{"formula": "hexagonal diamond Sn", "xc": "PBE", "volume [Å³/atom]": 36.7, "observed": "Sn (I41/amd): volume 27.05 Å³/atom (diffraction)"}
{"formula": "Co3NiIn2", "sg": "Amm2, #38", "xc": "PBE", "remark": "doubtful: it includes the strain energy of another functional's geometry", "energy of formation [eV/atom]": 0.18}
{"formula": "YSc2GaN4", "sg": "P1, #1", "xc": "PBEsol", "mean electron mass [m_e]": 0.31}
{"formula": "TiSi2O6", "sg": "C222, #21", "xc": "HSE06", "calculated band gap [eV]": 5.96}
{"formula": "Co3Fe", "sg": "Pm-3m, #221", "xc": "r2SCAN", "density of states within about 0.2 eV of the Fermi level [states/eV per atom]": 0.583, "mean Fermi velocity [10⁵ m/s]": 4.978, "spin polarisation near the Fermi level [%]": -58.49, "largest spin moment on one atom [μB]": 2.870}
{"formula": "w-BN", "sg": "P63mc, #186", "case": "+1.2% [1-100] uniaxial strain", "xc": "HSE06@PBE", "calculated band gap [eV]": 6.60, "observed": "unstrained BN (h-BN, P63/mmc): band gap 6.1 eV"}
{"formula": "ZrTiWSi6", "sg": "P2, #3", "xc": "r2SCAN", "lattice constant a [Å]": 4.777, "lattice constant b [Å]": 6.586, "lattice constant c [Å]": 4.779, "density [g/cm³]": 6.228, "mean distance to the nearest neighbour [Å]": 2.552, "β of the conventional cell [°]": 119.4}
{"formula": "HfPdSe4", "sg": "P2/m", "xc": "r2SCAN+rVV10", "remark": "doubtful", "density of states within about 0.2 eV of the Fermi level [states/eV per atom]": 0.138}
{"formula": "NiFe2", "sg": "Fm-3m", "xc": "LDA", "net moment [μB/atom]": 2.01}
{"formula": "KTiOTe", "sg": "Pmm2, #25", "case": "+2% (010) biaxial strain", "xc": "PBE", "longest distance from Ti to its first shell of neighbours [Å]": 1.956, "strain normal to the (010) plane [%]": -2.050}
{"formula": "Hf3VO8", "sg": "Pmm2, #25", "xc": "MACE-MPA-0 (machine-learned potential)", "volume [Å³/atom]": 11.1}
{"formula": "ordered Mg0.875Zn0.125O", "sg": "P2/m, #10", "case": "at 1.5 GPa", "xc": "PBE", "lattice constant a [Å]": 5.198, "lattice constant b [Å]": 3.003, "lattice constant c [Å]": 9.955, "density [g/cm³]": 3.945, "mean distance to the nearest neighbour [Å]": 2.114, "shortest distance from Mg to its first shell of neighbours [Å]": 2.102}
{"formula": "Cu3GeO4", "sg": "Cm, #8", "xc": "rVV10", "density of states within about 0.2 eV of the Fermi level [states/eV per atom]": 0.691, "spin polarisation near the Fermi level [%]": -4.25, "largest spin moment on one atom [μB]": 0.395}
{"formula": "Li4GaBSb2", "sg": "R-3m, #166", "case": "at 3 GPa", "xc": "PBE", "lattice constant a [Å]": 4.504, "lattice constant c [Å]": 43.88, "density [g/cm³]": 4.547, "mean distance to the nearest neighbour [Å]": 2.648, "shortest distance from Sb to its first shell of neighbours [Å]": 2.613, "longest distance from Sb to its first shell of neighbours [Å]": 3.226}
{"formula": "tetragonal rutile VO2", "xc": "PBE", "density [g/cm³]": 4.603, "mean distance to the nearest neighbour [Å]": 1.926, "lattice constant a [Å]": 4.588, "lattice constant c [Å]": 2.844, "mean distance from the V site to its 6 nearest neighbours [Å]": 1.932, "observed": "density 4.65 g/cm³ (tetragonal, theoretical density), a = 4.53, c = 2.869 Å (rutile, high-temperature tetragonal phase)"}
{"formula": "Zr3Fe4Sb2", "sg": "P-62m, #189", "case": "+3% [11-20] uniaxial strain", "xc": "PBEsol", "volume [Å³/atom]": 16.5}
{"formula": "HgZn2S2Se", "sg": "Imm2, #44", "xc": "PBEsol", "volume [Å³/atom]": 22.2}
{"formula": "TaW", "sg": "Cmmm", "xc": "PET-OMat-S (machine-learned potential)", "volume [Å³/atom]": 17.1}
{"formula": "Pb3Ge3WO12", "sg": "R3, #146", "case": "(0001) biaxial strain, ε_∥ = +2%, ε_⊥ = 0", "xc": "PBEsol", "mean distance to the nearest neighbour [Å]": 1.861, "shortest distance from Pb to its first shell of neighbours [Å]": 2.376, "longest distance from Pb to its first shell of neighbours [Å]": 2.446}
{"formula": "ordered InP0.6As0.4", "sg": "R3m, #160", "case": "+2.4% (0001) biaxial strain", "xc": "PBEsol", "lattice constant a [Å]": 4.318, "lattice constant c [Å]": 50.92, "density [g/cm³]": 4.950, "mean distance to the nearest neighbour [Å]": 2.581, "shortest distance from P to its first shell of neighbours [Å]": 2.552, "longest distance from P to its first shell of neighbours [Å]": 2.608}
{"formula": "cubic double perovskite Sr2ZnMoO6", "case": "-3% (110) biaxial strain", "xc": "PBE", "energy relative to the unstrained cell [meV/atom]": 19.04, "mean in-plane stress, positive in tension [GPa]": -8.029}
{"formula": "Ti2ZrVSi4", "sg": "Pmmm, #47", "xc": "PBEsol", "volume [Å³/atom]": 14.6}
{"formula": "ordered GeS0.5Se0.5", "case": "2D sheet, isotropic in-plane strain of -2%", "xc": "PBEsol", "electron affinity [eV]": 3.35}
{"formula": "Zn2Cd4SeTe5", "sg": "Pmm2, #25", "xc": "PBEsol", "remark": "doubtful", "mean electronic relative permittivity": 9.913, "long-wavelength refractive index (mean over directions)": 3.148}
{"formula": "Ni3AlBi", "sg": "P-6m2", "xc": "r2SCAN+rVV10", "density of states within about 0.2 eV of the Fermi level [states/eV per atom]": 0.582}
{"formula": "NiOCl", "case": "2D sheet", "xc": "PBEsol", "net moment [μB/atom]": 0.11}
{"formula": "L10 CoPt", "sg": "P4/mmm, #123", "case": "without spin polarization", "xc": "PBEsol", "remark": "doubtful: it includes the strain energy of another functional's geometry", "energy relative to the ferromagnetic start [meV per Co atom]": 326.1}
{"formula": "SnZrO3", "sg": "R3m, #160", "case": "-0.5% (0001) biaxial strain", "xc": "PBEsol", "strain normal to the (0001) plane [%]": 0.557}
{"formula": "Li2TaNbO6", "sg": "R3", "xc": "revPBE", "remark": "doubtful: it includes the strain energy of another functional's geometry", "energy of formation [eV/atom]": -2.63}
{"formula": "GeSiCSn", "sg": "P3m1", "case": "+1.2% uniaxial strain along [0001]", "xc": "MACE-MPA-0 (machine-learned potential)", "volume [Å³/atom]": 18.8}
{"formula": "NaYBi6", "sg": "P4/mmm, #123", "case": "at 4.5 GPa", "xc": "PBEsol", "volume [Å³/atom]": 27.0}
{"formula": "ZrTi3Mo4Si8", "sg": "C2", "case": "-1.5% uniaxial strain along [100]", "xc": "MACE-MPA-0 (machine-learned potential)", "remark": "doubtful: it relaxed to a cell whose proportions differ from the given one's by over 8%", "volume [Å³/atom]": 15.6}